According to HSEsol, the (010) surface plane of MgHg₂Te₃ (Imm2) (13.8 Å film) has a calculated band gap of 1.48 eV.
At the HISS level, Ba₅Ga₂Sb (Fmmm) shows a density of states within about 0.4 eV of the Fermi level of 0.728 states/eV per atom.
According to SevenNet-0 (machine-learned potential), iron replacing nickel in ε-FeSi-type NiSi (1 in 16) has a substitution energy of -0.19 eV.
At the r2SCAN level, a neutral vacant phosphorus site (next to 2 Ga and 2 In) in InGa₃P₂As₂ (Pmm2) (32-atom cell, from the pure elements) shows a defect formation energy of 3.14 eV.
According to GAM, RbLiZnO₂ (C2/m) (remark: doubtful: it includes the strain energy of another functional's geometry) has an energy of formation of -1.28 eV/atom.
According to HSE06, the (010) surface of MnGa2O4 (C2/m) (7.5 Å film) (remark: not the ground state) has a mean distance to the nearest neighbour of 1.873 Å, a distance between the film's outermost nuclei of 6.303 Å and a shortest distance between two atoms of 1.767 Å.
According to SCAN+rVV10, VPt3 (Pm-3m) has a net moment of 0.37 μB/atom. Measurements on it find a saturation moment per atom of 0.025 μB (4.2 K, high-field magnetization to 150 kOe).
At the rVV10 level, palladium replacing antimony in Sb₂Se₂Te (R-3m) (1 in 14) (remark: doubtful) shows a substitution energy of 0.39 eV.